formula  symmetry  system  lab value  theory  remark  result
silver aluminum telluride (AgAlTe₂)  Pmn2₁  (110) surface, 7.9 Å film  bulk AgAlTe2 (I-42d): band gap = 2.3 eV  HSE06  -  theoretical band gap 2.21 eV
intermetallic Zr₅AlSn₂  C2/c  neutral zirconium antisite on the tin site, 32-atom cell  -  r²SCAN+SOC  -  density of states within about 0.4 eV of the Fermi energy 0.891 states/eV per atom
MgHfZrZn  P4mm  -  -  HSE06  -  theoretical band gap 0.00 eV
copper(I) tetracyanoborate (CuBC₄N₄)  P4̄3m  nickel dopant on a copper site, 1 in 4  -  HSE06  -  theoretical largest spacing between adjacent energy levels near the Fermi level 1.746 eV; theoretical HOMO-LUMO energy gap ΔEHL 1.147 eV; total spin moment per cell 1 μ_B; largest atomic spin magnetic moment 1.056 μ_B
intermetallic Fe₅Co₄Ni  P4/m  (101) surface, 10.3 Å film  -  HSE06  -  theoretical band gap 0.00 eV
lithium magnesium cobalt fluoride (Li₂MgCoF₆)  R3  lead dopant on a lithium site (6-fold site), 1 in 8  -  r2SCAN  -  total spin moment per cell 11 μ_B; largest atomic spin magnetic moment 2.558 μ_B
barium strontium oxide (BaSr₄O₅)  C2/m  selenium dopant on an oxygen site (next to 2 Ba and 4 Sr), 6.67% Se  -  DD-RSH-CAM  -  theoretical largest spacing between adjacent energy levels near the Fermi level 5.190 eV; theoretical HOMO-LUMO energy gap ΔEHL 5.190 eV
MnS2  Pm  neutral S interstitial, 24-atom cell  -  rVV10  -  max. displacement of host atoms 1.230 Å
Pd₂Ni₃GeSi₃  Amm2  -  -  r2SCAN  -  reflectance R at λ = 589 nm 59.73 %; refractive index n (λ = 589 nm) 2.880; extinction coefficient at 589 nm 3.682; refractive index n (λ = 193 nm) 1.677; extinction coefficient at 193 nm 2.254
intermetallic YPt₂Ga  -  (101̄0) surface slab, about 11 Å thick (on the ordered crystal's own axes), with Ni for the outermost Pt  -  r2SCAN  -  work function Φ 3.37 eV
Hf₅SSe₈Te  Cm  -  -  PET-MAD-S 1.6+D3(BJ) (machine-learned potential)  without LO-TO splitting  ω_max(Γ) 285 cm-1
cadmium iodide (CdI₂)  P3̄m1  2D slab, 1 layer  -  HSE03  -  electron effective mass m* 0.46 m_0